DFT results

crystal	symmetry	system	theory	remark	result	experiment
Zn5STe4	R3m	-	PET-OMat-S (machine-learned potential)	-	cell volume per atom 27.6 Å^3/atom	-
cubic perovskite AgTaO3	-	(001) biaxial strain, ε = -1%	DFT-r2SCAN	-	E_strained − E_unstrained 4.598 meV atom⁻¹; mean biaxial stress (tension positive) -5.529 GPa	-
tetragonal O6 Ru1 Sr2 Zr1	I4/m	(001) biaxial strain, ε = -3%	DFT-r2SCAN	doubtful: the average over energy may be far from the value at the Fermi level itself, and can even change the other way	density of states N(E) averaged over approximately E_F ± 0.2 eV 0.276 states/eV per atom	-
orthorhombic Cd1 O8 Sn2 Zn3	Imm2	-	DFT-PBEsol	-	cell volume per atom 12.3 Å^3/atom	-
tetragonal C1 Hf1 N2 Ti2	I4/mmm	-1.5% strain applied along the [001] axis	MACE-MPA-0 (machine-learned potential)	-	cell volume per atom 10.5 Å^3/atom	-
hexagonal Mo1 Se4 W1	P-6m2	(0001) biaxial strain, ε = +1.5%	B3PW91	-	calculated VBM–CBM gap 1.69 eV	Mo0.5W0.5Se2 (monolayer, P63/mmc): optical gap = 1.57 eV (monolayer, 300 K, photoluminescence)
monoclinic F16 Mg3 Ni1 Sr4	Cm	-	DFT-r2SCAN	-	net spin moment 0.08 Bohr magnetons per atom	-
rhombohedral C2 Ge2 Sn1	R3m	-	rSCAN	-	density of states N(E) averaged over approximately E_F ± 0.2 eV 0.275 states/eV per atom	-
orthorhombic Ag2 Li3 Mg3	Amm2	(001) biaxial strain, ε = -1%	DFT-PBEsol	-	cell volume per atom 17.8 Å^3/atom	-
hexagonal Mo1 N2 W1	P-6m2	P-6m2 atomic arrangement with 12% mixed pairs	DFT-PBEsol	-	density of states N(E) averaged over approximately E_F ± 0.4 eV 0.461 states/eV per atom	-
AgOsCa2O6	Fm-3m	-	rVV10	-	net spin moment 0.14 Bohr magnetons per atom	-
TiTaSi4	Amm2	+0.75% biaxial strain in the (001) plane	DFT-PBEsol	-	density of states N(E) averaged over approximately E_F ± 0.2 eV 0.432 states/eV per atom; E_strained − E_unstrained 1.460 meV atom⁻¹; mean biaxial stress (tension positive) 2.302 GPa	-
trigonal S5 Se3 Sn1 Ta1 Zr2	P3m1	lattice fixed to that of TaMo2SnSe3S5	DFT-PBE	-	density of states N(E) averaged over approximately E_F ± 0.4 eV 0.497 states/eV per atom	-
tetragonal Ba3 O9 Sn1 Ti2	P4/mmm	under 4 GPa pressure	DFT-PBE	-	cell volume per atom 13.2 Å^3/atom	-
rhombohedral C5 Nb2 V2 W1	R-3m	(0001) biaxial strain, ε = -1%	DFT-PBEsol	-	strain component in the direction normal to (0001) 0.920 %	-
tetragonal Ba1 Cu1 O4 Pb1	I4mm	lattice fixed to that of SrCuPbO4	DFT-PBEsol	-	average nearest-neighbour interatomic distance 2.059 Å; average distance from the Ba site to its 9 nearest neighbors 2.677 Å	-